First-principles data

Q: What does SevenNet-l3i5 (machine-learned potential) give for NiIn2SnO6 (R3, no. 146) (remark: without LO-TO splitting)?
A: The maximum zone-center phonon frequency (no LO-TO splitting) is 576 cm⁻¹.

Q: What does PET-MAD-S 1.6 (machine-learned potential) give for AgAlHBr3 (P1, no. 1) (remark: without LO-TO splitting)?
A: The maximum zone-center phonon frequency (no LO-TO splitting) is 1735 cm⁻¹.

Q: What does PET-OMat-S (machine-learned potential) give for FeMnS3 (P2_1/m, no. 11) (remark: without LO-TO splitting)?
A: The maximum zone-center phonon frequency (no LO-TO splitting) is 341 cm⁻¹.

In the lab, unstrained LiN3 (C2/m) shows a highest zone-centre phonon of 2092 cm⁻¹ (infrared-active asymmetric azide stretch).
Q: What does PBEsol give for lithium azide (R-3m, no. 166) (shear strain of +2.25% between the [0001] and [1-100] directions) (remark: without LO-TO splitting)?
A: The maximum zone-center phonon frequency (no LO-TO splitting) is 2276 cm⁻¹.

Task: estimate the MACE-MPA-0 (machine-learned potential) result for PdGeSi (P4/nmm) (remark: without LO-TO splitting).
Answer: maximum zone-center phonon frequency (no LO-TO splitting) 233 cm⁻¹

Task: estimate the PET-OMAD-S (machine-learned potential) result for TaVMoGa4 (I-4m2, no. 119) (remark: without LO-TO splitting).
Answer: maximum zone-center phonon frequency (no LO-TO splitting) 313 cm⁻¹

Task: estimate the MACE-MPA-0 (machine-learned potential) result for Ir2Ni4Ga2C (P4/mmm) (remark: without LO-TO splitting).
Answer: maximum zone-center phonon frequency (no LO-TO splitting) 572 cm⁻¹

Task: estimate the PET-OMat-S (machine-learned potential) result for Ta5Ni (C2/m, no. 12) (remark: without LO-TO splitting).
Answer: maximum zone-center phonon frequency (no LO-TO splitting) 177 cm⁻¹

Task: estimate the MACE-MPA-0 (machine-learned potential) result for ZrW2VC4 (C2/m, no. 12) (remark: without LO-TO splitting).
Answer: maximum zone-center phonon frequency (no LO-TO splitting) 673 cm⁻¹

Task: estimate the PET-OMat-S (machine-learned potential) result for Mn5Al (Cmmm, no. 65) (remark: without LO-TO splitting).
Answer: maximum zone-center phonon frequency (no LO-TO splitting) 384 cm⁻¹

Task: estimate the r2SCAN result for AgHg5Cu (I4mm) (remark: without LO-TO splitting).
Answer: maximum zone-center phonon frequency (no LO-TO splitting) 123 cm⁻¹

Q: What does PBEsol give for KRhSe2 (R-3m, no. 166) (remark: without LO-TO splitting)?
A: The maximum zone-center phonon frequency (no LO-TO splitting) is 235 cm⁻¹.

Task: estimate the MACE-MPA-0+D3(BJ) (machine-learned potential) result for CaTe2O5 (C2/c, no. 15) (remark: without LO-TO splitting).
Answer: maximum zone-center phonon frequency (no LO-TO splitting) 762 cm⁻¹

Task: estimate the SevenNet-0 (machine-learned potential) result for KBi2NbSe6 (C2/m, no. 12) (remark: without LO-TO splitting).
Answer: maximum zone-center phonon frequency (no LO-TO splitting) 323 cm⁻¹

Task: estimate the SevenNet-0 (machine-learned potential) result for Cs2BaCd2Te4 (C2/m) (remark: without LO-TO splitting).
Answer: maximum zone-center phonon frequency (no LO-TO splitting) 139 cm⁻¹

Q: What does PET-MAD-S 1.6 (machine-learned potential) give for Zr3Ir2PdGaAl2 (Amm2, no. 38) (remark: without LO-TO splitting)?
A: The maximum zone-center phonon frequency (no LO-TO splitting) is 320 cm⁻¹.